Simulation summary

HSE06 with spin-orbit coupling where it matters, at 300 K run on SnIn2Se4 (Pnma), carriers: holes finished: valence-band DOS effective mass md* from HSE06 = 2.42 m_e
r2SCAN+U run on SnMnZnO4 (P4122) finished: shear modulus = 62 GPa, E-modulus = 165 GPa
r²SCAN run on Al6Mn6Tm (010) (Imm2) finished: surface energy = 1.6 J/m2
AMSET (r2SCAN's bands fitted to HSE06's, with spin-orbit coupling) run on AuRb5I4 (I4/mmm), temperature: 300, bands: hse06, carriers: holes, doping: 19 finished: thermoelectric power from AMSET for 10¹⁹ holes/cm³ at 300 K = 497 μV/K
r2SCAN+U run on Fe2B2O5 (P-1) finished: magnetization M = 0.0 Bohr magnetons per atom
r2SCAN+rVV10, from the optical spectrum run on V2CrTe4 (Cm) finished: plasma frequency of the conduction electrons = 1.60 eV
MPB, on r2SCAN with the gap of HSE06 run on ordered Mg0.25Cd0.25Zn0.5Te (I-4) finished: shortest wavelength with anomalous dispersion in a waveguide = 832 nm
r²SCAN run on Na6ZnSn2 (C2/m) finished: formation energy = -0.2 eV atom⁻¹
r2SCAN+rVV10 run on ZrSiO4 (I41/amd) finished: shear modulus = 108 GPa, E-modulus = 280 GPa [measured: shear modulus = 109 GPa (zircon, single crystal, 298 K, isotropic average, nonmetamict), Young's modulus = 195 GPa (zircon, 298 K)]
r2SCAN+rVV10 run on SnCuTi (10-12) (P63mc) finished: surface energy = 1.5 J/m2
r²SCAN run on CdCuAgGeSe4 (I-4) finished: compression modulus = 58 GPa
r2SCAN+rVV10 run on PSe2 (010) (P21) finished: surface energy = 0.2 J/m2
r2SCAN+rVV10 run on LiTiO2 (I41/amd) finished: calculated density = 4.22 g/cm3, formation energy ΔEcp relative to the most competing phases = -21 meV/atom, cohesive energy = 5.98 eV atom⁻¹, electronic DOS g(EF) = 0.25 per eV per atom [measured: LiTiO2 (Fm-3m): density = 3.8 g/cm³ (powder, cubic, disordered Li and Ti)]
G0W0 from r2SCAN (with r2SCAN's spin-orbit coupling added) run on AlY3O6 (R-3) finished: theoretical lowest direct energy gap at the G0W0 level including spin–orbit interaction = 7.29 eV, theoretical G0W0+SOC direct–fundamental gap difference = 0.24 eV
GGA-PBEsol run on cubic TaC finished: ρ(300 K) = 15 micro-ohm cm [measured: resistivity = 30 μΩ cm (NaCl type)]
HSE run on Ba5Sb2O2 (Cc) finished: theoretical direct gap Eg^dir = 1.67 eV
r²SCAN run on Ti4SiN3 (20-23) (P63/mmc) finished: surface energy = 2.0 J/m2
r²SCAN run on RhNb2Zr2 (I4/mmm) finished: calculated density = 8.38 g/cm3, formation energy ΔEcp relative to the most competing phases = -9 meV/atom, cohesive energy = 6.28 eV atom⁻¹, electronic DOS g(EF) = 0.97 per eV per atom
anisotropic Eliashberg theory in r2SCAN run on Ba2NaO (Cmme) finished: superconducting transition temperature from anisotropic Eliashberg theory in r2SCAN, including any correction for spin-orbit coupling = 0.0 K
r2SCAN+rVV10 run on Au2TeS2 (110) (C2/m) (remark: perhaps lowered by a distortion) finished: surface energy = 0.2 J/m2
r2SCAN+U run on Au2CdO4 (I41/a) finished: formation energy = -0.7 eV atom⁻¹
r2SCANh run on La4Ga6O15 (Ima2) finished: formation energy = -2.8 eV atom⁻¹
r2SCAN+rVV10 run on Ge5As2Te8 (P-3m1), (0001) surface finished: valence band maximum below the vacuum level = 4.4 eV
r²SCAN run on NaEuIrH6 (F-43m) finished: calculated density = 6.20 g/cm3, formation energy ΔEcp relative to the most competing phases = -52 meV/atom, cohesive energy = 3.35 eV atom⁻¹
r²SCAN run on TbLiSe2 (0001) (R-3m) finished: surface energy = 0.3 J/m2
r²SCAN run on ZrAg3Te4 (100) (P-43m) finished: surface energy = 0.3 J/m2
first-order quasi-harmonic phonons in HSE06 (with r2SCAN's k-mesh correction) run on ordered Mg0.25Zn0.75Te (I-42m) finished: HSE06 equilibrium volume at 300 K with phonon contributions = 30.42 A^3/atom, degree of cancellation of the positive part of the thermal expansion by negative-γ phonon modes at 300 K with the HSE06 hybrid functional = 20 %
G0W0 from r2SCAN, with spin-orbit coupling where it matters, at 300 K run on Sn3Cd2O8 (P4332) finished: G0W0 hole density-of-states effective mass = 16.96 m_e
r²SCAN run on RuSc6Te2 (P-62m) finished: volume = 22 A^3/atom
r²SCAN run on BeLiAs (P4/nmm) finished: volume = 14 A^3/atom [measured: volume = 14.57 Å³/atom (diffraction)]
r2SCAN+rVV10 run on SnK2Te3 (Cmce) finished: formation energy = -0.8 eV atom⁻¹
r²SCAN run on MgY2S3 (P-3m1) finished: r2SCAN resistivity of a square wire of width 8 nm at 300 K, including any spin-orbit correction = 54.6 micro-ohm cm, Drude momentum relaxation time of electrons at 300 K in r2SCAN, with any spin-orbit coupling correction included = 7.2 fs, resistivity due to phonon scattering at 77 K, calculated with Ziman's formula = 9.03 micro-ohm cm, plasma frequency ωp (r²SCAN, with any spin-orbit correction) = 3.52 eV, relative increase in electron-phonon resistivity with temperature at 300 K in r²SCAN (spin-orbit correction included, if any) = 0.361 % per K, resistivity anisotropy ρ_max/ρ_min (r2SCAN, with any spin-orbit correction) = 13.32